rhombohedral elemental antimony, +2% equibiaxial strain in (0001), other strain components zero by vdW-DF-cx (remark: doubtful: the k-mesh, or the interpolation on it, may be too coarse) -> electronic density of states near the Fermi level (within about 0.2 eV) 0.057 states/eV per atom
cubic ScAuSi (space group F-43m, No. 216) by PBEsol -> hole effective mass (harmonic mean over directions) 0.358 m_e, polycrystalline shear modulus in the Voigt-Reuss-Hill approximation 50.10 GPa, VRH-averaged elastic modulus E 131.8 GPa, second-order elastic constant C11 164.8 GPa, second-order elastic constant C12 95.37 GPa
face-centered cubic metallic rhodium by GFN1-xTB (tight binding) -> V/N 14.3 Å3/atom; vs measured: volume 13.75 Å³/atom (diffraction)
bcc columbium by PBEsol -> B0 183 GPa; vs measured: bulk modulus 171.62 GPa (298 K)
calcite CaCO3 (space group R-3c), +3% uniaxial strain along [0001] by PBEsol (remark: doubtful) -> conduction-band effective mass 1.74 m_e
tetragonal ordered Ga0.5Al0.5N (space group P4/mmm, No. 123) by PBEsol -> B0 249 GPa
cubic Sr3SnTe4 (space group Pm-3m, No. 221) by r2SCAN (remark: doubtful: the cell and its end members may not have kept one structure) -> energy relative to the composition-weighted average of SnTe and SrTe in their Fm-3m forms 30.02 meV/atom
rhombohedral GaBP2 (space group R3m, No. 160), uniaxial strain ∥ [11-20]: +1.5% by PET-MAD-S 1.6 (machine-learned potential) -> V/N 15.9 Å3/atom